{"compound": "rock-salt sodium iodide", "method": "MS2", "mean atomic volume [Å³ per atom]": 33, "expt.": "volume = 33.90 Å³/atom (diffraction)"}
{"compound": "chalcopyrite zinc germanium diarsenide", "space_group": "I-42d, No. 122", "method": "DFT (PBEsol)", "unit cell dimension a [Å]": 5.654, "c lattice constant [Å]": 11.186, "expt.": "a = 5.672, c = 11.153 Å (chalcopyrite, 298 K)"}
{"compound": "α-germanium(II) selenide", "space_group": "Pnma, No. 62", "method": "DFT (r2SCAN)", "mean atomic volume [Å³ per atom]": 25, "expt.": "volume = 22.91 Å³/atom (diffraction)"}
{"compound": "orthorhombic La3Ni", "space_group": "Pnma, No. 62", "method": "revTPSS", "mean atomic volume [Å³ per atom]": 29}
{"compound": "orthorhombic titanium(III) oxybromide (TiOBr)", "space_group": "Pmmn, No. 59", "method": "hybrid DFT (HSE06)", "calculated band gap Eg [eV]": 2.2, "expt.": "band gap = 1.65 eV"}
{"compound": "Fe2BP3O12", "space_group": "P63/m", "system": "on the r2SCAN+U structure", "method": "HISS", "calculated minimum direct band gap [eV]": 5.17}
{"compound": "wurtzite aluminium nitride", "space_group": "P63mc, No. 186", "method": "BEEF-vdW", "unit cell dimension a [Å]": 3.130, "c lattice constant [Å]": 5.020, "expt.": "a = 3.11, c = 4.98 Å (bulk)"}
{"compound": "CaB3O3(OH)5·4H2O", "space_group": "P21/c", "method": "DFT-LDA", "B0 [GPa]": 47}
{"compound": "bixbyite-type dithulium trisulfide", "method": "HSE06+D3", "remark": "4f levels left out", "calculated band gap Eg [eV]": 3.1, "expt.": "Tm2S3 (cubic): band gap = 2.43 eV"}
{"compound": "fluorite calcium difluoride", "method": "DFT-LDA", "ω_max(Γ) with LO-TO splitting [cm-1]": 487, "νLO(Γ) [cm-1]": 487, "expt.": "zone-centre LO phonon = 473 cm⁻¹ (fluorite)"}
{"compound": "B3 beryllium monosulfide", "system": "on the r2SCAN structure", "method": "G0W0 from r2SCAN", "calculated band gap Eg [eV]": 4.9, "expt.": "band gap = 5.5 eV"}
{"compound": "rhombohedral elemental bismuth", "method": "PBE, Reuss's bound, as under hydrostatic pressure", "B0 [GPa]": 26, "expt.": "bulk modulus = 31.3 GPa (cast)"}
{"compound": "rock-salt europium monotelluride", "method": "hybrid DFT (HSE06)", "mean atomic volume [Å³ per atom]": 36, "expt.": "volume = 35.68 Å³/atom (diffraction)"}
{"compound": "hexagonal Zr5Pb3", "space_group": "P63/mcm, No. 193", "method": "revTPSS", "mean atomic volume [Å³ per atom]": 23, "expt.": "volume = 23.04 Å³/atom (diffraction)"}
{"compound": "tetragonal thallium gallium ditelluride (TlGaTe2)", "space_group": "I4/mcm, No. 140", "method": "vdW-DF3-opt2", "longitudinal sound velocity [km/s]": 2.60, "transverse sound speed cT [km/s]": 1.49, "Debye temperature θD [K]": 156, "expt.": "Debye temperature = 155 K (TlSe type)"}
{"compound": "pyrite-type SiP2", "space_group": "Pa-3", "method": "optB86b-vdW", "ΔEf [eV per atom]": -0.2}
{"compound": "alpha-selenious anhydride", "method": "rVV10", "ΔEf [eV per atom]": -0.8, "expt.": "formation enthalpy = -230 kJ/mol, or -0.795 eV/atom (298 K)"}
{"compound": "cubic Pd2MnSn", "space_group": "Fm-3m, No. 225", "method": "r2SCANh", "Mn spin moment [μ_B]": 4.35, "expt.": "ordered moment = 4.23 μB (for Mn, magnetic and neutron diffraction study)"}
{"compound": "KOH", "space_group": "P21/c", "method": "PBE+D3", "ΔEf [eV per atom]": -1.4, "expt.": "KOH (P21/m): formation enthalpy = -424.7 kJ/mol (298 K)"}
{"compound": "monoclinic potassium lutetium double tungstate", "method": "AM05", "mean atomic volume [Å³ per atom]": 13, "expt.": "volume = 12.78 Å³/atom (293 K, diffraction)"}
{"compound": "ZrSi2", "space_group": "Cmcm", "method": "DFT (PBEsol)", "unit cell dimension a [Å]": 3.675, "unit-cell parameter b [Å]": 14.584, "c lattice constant [Å]": 3.657, "expt.": "a = 3.706, b = 14.735, c = 3.672 Å (diffraction, on the paper's own axes)"}
{"compound": "tetragonal Ba3InS4Cl", "space_group": "I4/mcm, No. 140", "method": "hybrid DFT (HSE06)", "calculated band gap Eg [eV]": 3.9}
{"compound": "orthorhombic barium zinc oxysulfide (BaZnOS)", "space_group": "Cmcm, No. 63", "method": "revTPSS", "ΔEf [eV per atom]": -1.8}
{"compound": "NaCl-type calcium monotelluride", "method": "r2SCAN+rVV10", "C33 [GPa]": 96.4, "C44 [GPa]": 20.8, "C66 [GPa]": 20.8}
{"compound": "trigonal trimagnesium diantimonide (Mg3Sb2)", "space_group": "P-3m1, No. 164", "system": "on the r2SCAN+rVV10 structure", "method": "r2SCAN+rVV10 with independent particles and HSE06's gap, where absorption reaches 1 per μm", "remark": "by direct transitions alone, 1.30 eV above the indirect gap", "calculated optical band gap energy [eV]": 1.93, "expt.": "band gap = 0.82 eV (0 K)"}
{"compound": "perovskite europium manganite", "method": "AM05", "effective isotropic shear modulus μ [GPa]": 75.1, "orientation-averaged Young's modulus [GPa]": 195, "Poisson's ratio of a randomly oriented polycrystal": 0.298, "C11 [GPa]": 230, "C12 [GPa]": 101, "C13 [GPa]": 115}
{"compound": "Ta2AlC MAX phase", "space_group": "P63/mmc", "method": "revTPSS", "mean atomic volume [Å³ per atom]": 14}
{"compound": "rock-salt burnt lime", "method": "B3LYP", "mean atomic volume [Å³ per atom]": 14, "expt.": "volume = 13.95 Å³/atom (298 K, diffraction)"}
{"compound": "hexagonal DyCuGe", "space_group": "P63mc, No. 186", "method": "AM05", "ΔEf [eV per atom]": -0.7}
{"compound": "orthorhombic strontium gallium sulfide (SrGa2S4)", "space_group": "Fddd, No. 70", "method": "BLYP", "ΔEf [eV per atom]": -1.2}
{"compound": "trirutile magnesium ditantalate", "method": "hybrid DFT (HSE06)", "static εr": 31, "expt.": "static permittivity = 30.3 (ceramic, at microwave frequency)"}
{"compound": "cubic ErAu", "space_group": "Pm-3m, No. 221", "method": "DFT (PBE)", "ΔEf [eV per atom]": -0.9}